Calculated properties

NiSO4 (space group Cmcm)
functional: revTPSS
lattice parameter along the a axis: 5.175 Å
lattice constant b: 7.891 Å
unit-cell parameter c: 6.327 Å
observed: a = 5.155, b = 7.842, c = 6.338 Å (diffraction, on the paper's own axes)

WZnO4 (space group P2/c)
functional: AM05
lattice parameter along the a axis: 4.679 Å
lattice constant b: 5.738 Å
unit-cell parameter c: 4.911 Å
beta: 90.81 °
observed: a = 4.698, b = 5.722, c = 4.928 Å (powder XRD, on the paper's own axes)

tolbachite (CuCl2) (space group C2/m)
functional: rVV10
lattice parameter along the a axis: 6.987 Å
lattice constant b: 3.336 Å
unit-cell parameter c: 6.637 Å
beta: 122.21 °
observed: a = 6.897, b = 3.296, c = 6.816 Å (monoclinic layered, 293 K, x-ray powder diffraction, on the paper's own axes)

VAlTe2O8 (space group P2_1/c)
functional: PBE+D3
lattice parameter along the a axis: 7.919 Å
lattice constant b: 4.837 Å
unit-cell parameter c: 17.635 Å
beta: 113.16 °
observed: a = 7.935 Å (298 K, X-ray diffraction, on the paper's own axes)